DFT results

formula, space group, case, measured, functional, mean atomic volume [A^3/atom]
Cu2Cd3P10, R3m, -, -, PBE, 19.9
AlIn4P5, "R3m, rhombohedral", -1% uniaxial strain parallel to [0001], -, GFN1-xTB (tight binding), 25.3
O6Sr2TaTi, "P4/mmm, tetragonal", -, -, PBE+U, 13.0
Mg3Se4Zn, "Cmmm, orthorhombic", -, -, r²SCAN, 20.1
SnSi3C2Ge2, P3m1, -1% biaxial strain in the (0001) plane, -, GFN1-xTB (tight binding), 17.3
Ti6AlSiC4, P-6m2, -2% uniaxial strain along [11-20], -, PET-OMAD-S (machine-learned potential), 11.9
Cd6HgTe7, "R3m, rhombohedral", -, -, PET-OMAD-S (machine-learned potential), 34.3
β-GaN, -, +1.5% uniaxial strain parallel to [111], unstrained GaN (P63mc): volume = 11.52 Å³/atom (diffraction), Tersoff (force field), 11.5
Al4Ni3Pt, "R3, rhombohedral", +0.5% uniaxial strain parallel to [0001], -, PET-OMAD-S (machine-learned potential), 12.7
Ti2WMoAl12, I4/mmm, -, -, PBEsol, 15.1
W3Mo2, Fmmm, -1% biaxial strain in the (001) plane, -, PBEsol, 15.4
NiCu4, C2/m, +0.5% biaxial strain in the (100) plane, -, MEAM (force field), 11.7
BN2Sc, "Pmm2, orthorhombic", -, -, r2SCAN+rVV10, 10.3
Zr3As, P63/mmc, -, -, r²SCAN, 20.1
ReS2Se2W, "P-6m2, hexagonal", at 4 GPa, -, LDA, 17.3
CoRh, "P-6m2, hexagonal", -, -, PBE, 12.9
MoSi2-type Hf2Cu, I4/mmm, -1.2% uniaxial strain along [001], unstrained Hf2Cu (I4/mmm): volume = 18.64 Å³/atom (diffraction), PET-MAD-S 1.6 (machine-learned potential), 18.4
W, Im-3m, -, volume = 15.85 Å³/atom (diffraction), LDA, 15.4
NiPdZr2, "P4/mmm, tetragonal", -, -, WC, 17.0
NaMoO2, R-3m, +2.4% biaxial strain in the (0001) plane, -, PBE, 10.9
1T-IrTe2, -, -, "IrTe2 (C2): volume = 23.77 Å³/atom (100 K, diffraction)", r2SCAN+rVV10, 24.4
As4Cd3Mg3, "P-42m, tetragonal", -, -, PBEsol, 24.3
O2PbZn, "P4mm, tetragonal", -, -, rev-vdW-DF2, 17.1
ZrSi3O8, R3m, -, -, rigid-ion Morse (force field), 20.5
WMo2NbSe8, P-6m2, -, -, PBE+D3(BJ), 20.1
CoZn, "P-6m2, hexagonal", under biaxial strain of +2.25% in the (0001) plane, -, revPBE, 12.8
SSeTeZn3, "Cm, monoclinic", -, -, PBE, 24.1
Hf2MoS8Sn, "P3m1, trigonal", at 8 GPa, -, PBE+D3(BJ), 18.0
O4TiZr, "Cmmm, orthorhombic", +1.5% uniaxial strain parallel to [001], -, rigid-ion Morse (force field), 11.7
C6Si5Ta, "P31m, trigonal", -, -, GFN1-xTB (tight binding), 11.8
rutile O2Ti, "P42/mnm, tetragonal", under biaxial strain of +0.75% in the (100) plane, "unstrained O2Ti (P42/mnm): volume = 10.39 Å³/atom (300 K, diffraction)", GFN1-xTB (tight binding), 9.3
zinc-blende CuI, -, -, volume = 27.74 Å³/atom (diffraction), PBE+D3(BJ), 27.0